Computed values

TaNbAgNi [No. 99] by LDA => volume 15 Å³ per atom
Be₃ZnTe₄ [No. 215] by SCAN+rVV10 => volume 24 Å³ per atom
Ag₂CuPS₄ [No. 82] by PBEsol (remark: doubtful) => mean electronic relative permittivity 9.053, mean lattice thermal conductivity at 300 K 0.523 W/(m K), lattice thermal conductivity across the c axis at 300 K 0.575 W/(m K), lattice thermal conductivity along the c axis at 300 K 0.419 W/(m K), mean lattice thermal conductivity at 300 K with a single isotope of each element 0.523 W/(m K), long-wavelength refractive index (mean over directions) 3.009
ordered Ga₀.₂Al₀.₈P [No. 82] by GFN1-xTB (tight binding) => elastic constant C44 47.34 GPa, Poisson's ratio (Hill average) 0.262, Vickers hardness (empirical estimate) 5.572 GPa, longitudinal speed of sound in a polycrystal 6.692 km/s, transverse speed of sound in a polycrystal 3.801 km/s, elastic Debye temperature 451.6 K
LuAlTa₂O₈ [No. 10], cell parameters taken from ScAlTa₂O₈ by RS-DDH => computed band gap 4.5 eV
h-BN [No. 194], P = 4 GPa by GFN1-xTB (tight binding) => computed band gap 4.0 eV; vs measured: BN (hexagonal, P63/mmc) at ambient pressure: band gap = 6.4 eV (approximate)
Ru₂CoAl₄ [No. 166], uniaxial strain ε = -1% along [112̄0] by r2SCAN => lattice constant c 19.98 Å, density 6.224 g/cm³, mean distance to the nearest neighbour 2.504 Å, shortest distance from Co to its first shell of neighbours 2.520 Å, longest distance from Co to its first shell of neighbours 2.556 Å, mean transverse strain 0.311 %
ScSBr [No. 12] by r2SCAN+D3(BJ) => volume 28 Å³ per atom
LaPtI [No. 164] by rev-vdW-DF2 => volume 33 Å³ per atom
NbRuAs [No. 216] by HSE12s => computed smallest direct gap 2.481 eV
1T-TaSe₂ [No. 164], uniaxial strain ε = -2% along [11̄00] by PBEsol => density of states within about 0.2 eV of the Fermi level 0.512 states/eV per atom, mean Fermi velocity 5.379 10⁵ m/s
SrHgO2 [P63/mmc] by vdW-DF2 => computed band gap 1.9 eV
RbCdIrBr₄Cl₂ [No. 5], +1.2% isotropic strain within the (100) plane by PBEsol => energy relative to the unstrained cell 0.578 meV/atom, mean in-plane stress, positive in tension 0.238 GPa
RhPt₅ [No. 65], -1.5% isotropic strain within the (010) plane by MACE-MPA-0 (machine-learned potential) => volume 15 Å³ per atom
ordered Sn₀.₁₂₅Ge₀.₇₅Si₀.₁₂₅ [No. 156] by MS2 => volume 24 Å³ per atom
TiRhPdCu [No. 47] by r2SCAN => volume 14 Å³ per atom
BaCuGaGe₂ [No. 119] by PBEsol => lowest optical phonon at the zone centre (negative if imaginary) -44.07 cm⁻¹
K2Na2Cu4Te3Se [Cm] by r2SCAN+D3(BJ) => formation energy -0.7 eV per atom
InTe [No. 166], -1.6% isotropic strain within the (0001) plane by r2SCAN+rVV10 => volume 35 Å³ per atom; vs measured: unstrained InTe (Fm-3m): volume = 29.22 Å³/atom (diffraction)
Hf₅Zn [No. 123] by optB88-vdW => density of states within about 0.4 eV of the Fermi level 1.140 states/eV per atom
HfSn₃S₃Se₅ [No. 156], uniaxial strain ε = +1% along [112̄0] by HSEsol => computed smallest direct gap 1.482 eV
MgAg2ZrSe4 [I-42m] by HSE06 => computed smallest direct gap 2.568 eV, hole mass (harmonic mean over directions) 1.431 m_e
ordered MgSn₀.₅Ge₀.₅O₃ [No. 146] by B1WC (remark: doubtful: it includes the strain energy of another functional's geometry) => energy of mixing from MgGeO3 and MgSnO3 in the R-3 structure 11.75 meV/atom
ScZnPO [No. 166] by PBEsol => formation energy -1.8 eV per atom
YCuP2 [I-4m2] by r2SCAN => volume 18 Å³ per atom; vs measured: YCuP2 (Cmme): volume = 17.13 Å³/atom (diffraction)
LaRhSiN [No. 129] by HISS => density of states within about 0.2 eV of the Fermi level 0.227 states/eV per atom
Sr2PtPd [Fm-3m], on the lattice of Ca2PtPd by LDA (remark: doubtful) => mean Fermi velocity 3.315 10⁵ m/s
ordered CdGeP₁.₅Sb₀.₅ [No. 5] by PET-OMat-S (machine-learned potential) => formation energy 0.0 eV per atom
ordered Hf₀.₅Ti₀.₅Ag [No. 99] by PBEsol => lowest optical phonon at the zone centre (negative if imaginary) 122.0 cm⁻¹
CaAg₃Ga₂ [No. 191] by PBEsol => lowest optical phonon at the zone centre (negative if imaginary) 46.45 cm⁻¹
InMg [P4/mmm] by TPSS => formation energy -0.1 eV per atom
SrCa₂O₃ [No. 164], P = 2 GPa by r2SCAN => computed band gap 3.9 eV